DFT results

[r²SCAN+D3(BJ)] Ti2Mo2S7Te (space group P3m1, no. 156), Zr_Ti (3-fold site), 1 in 8: lattice constant a = 3.262 Å, lattice constant c = 25.22 Å, mean distance from the doped site to its 3 nearest neighbours = 2.445 Å, change in volume per atom = 0.791 %
[r²SCAN] TiCo2Al5 (space group I4/mmm): lattice constant a = 3.880 Å, lattice constant c = 14.37 Å, density = 4.617 g/cm³, mean distance to the nearest neighbour = 2.471 Å, mean distance from Co to its 12 nearest neighbours = 2.546 Å
[r²SCAN] Co7Pd3 (space group P-6m2, no. 187), Fe_Co (site 3 of 4), 14.3% Fe: lattice constant a = 2.608 Å, lattice constant c = 20.86 Å, mean distance from the doped site to its 12 nearest neighbours = 2.637 Å, change in volume per atom = 1.065 %
[r²SCAN+D3(BJ)] CuZnBi (space group Cmcm, no. 63), two-dimensional structure, 1 layer (remark: doubtful: differences from other cells or methods may come from unequal k-meshes, smearings or other settings): lattice constant a = 3.149 Å, lattice constant b = 3.898 Å
[r²SCAN+rVV10] tetradymite-type Sb2SeTe2 (space group R-3m, no. 166), Al_Sb, 12.5% Al: lattice constant a = 4.180 Å, lattice constant c = 30.23 Å, mean distance from the doped site to its 6 nearest neighbours = 2.740 Å, change in volume per atom = -1.567 %
[r²SCAN+D3(BJ)] WMoS3Te (space group Cm, no. 8): lattice constant a = 13.16 Å, lattice constant b = 3.256 Å, lattice constant c = 5.616 Å, density = 7.010 g/cm³, mean distance to the nearest neighbour = 2.452 Å, β of the conventional cell = 97.45 °
[HSE] MgCd3SeTe3 (space group Amm2, no. 38): lattice constant a = 4.558 Å, lattice constant b = 9.099 Å, lattice constant c = 12.84 Å
[r²SCAN+D3(BJ)] WMo2S3Se3 (space group P3m1, no. 156), Ta_Mo (next to 3 S and 3 Se), 1 in 8: lattice constant a = 3.252 Å, lattice constant c = 18.80 Å, mean distance from the doped site to its 6 nearest neighbours = 2.487 Å, change in volume per atom = 0.008 %
[GGA-PBEsol] Na2CoSe2 (space group Ibam) (remark: not the ground state): lattice constant a = 6.398 Å, lattice constant b = 11.90 Å, lattice constant c = 5.717 Å
[r²SCAN] Sc2Cu2Sn (space group Cmmm): lattice constant a = 4.183 Å, lattice constant b = 13.16 Å, lattice constant c = 3.298 Å, density = 6.140 g/cm³, mean distance to the nearest neighbour = 2.603 Å, shortest distance between two atoms = 2.446 Å
[r²SCAN] Ca3Pd (space group Pnma, no. 62): lattice constant a = 7.711 Å, lattice constant b = 9.797 Å, lattice constant c = 6.670 Å, density = 2.988 g/cm³, mean distance to the nearest neighbour = 2.934 Å, shortest distance between two atoms = 2.884 Å; vs lab value: a = 7.699, b = 9.937, c = 6.691 Å (cell quoted from ICSD 619504, on the paper's own axes)
[r²SCAN] Sc4Ag2ZnGa (space group R-3m, no. 166), Ta_Sc (next to 4 Ag, 3 Ga and 1 Zn), 1 in 16: lattice constant a = 4.751 Å, lattice constant c = 23.50 Å, mean distance from the doped site to its 8 nearest neighbours = 2.904 Å, change in volume per atom = -1.172 %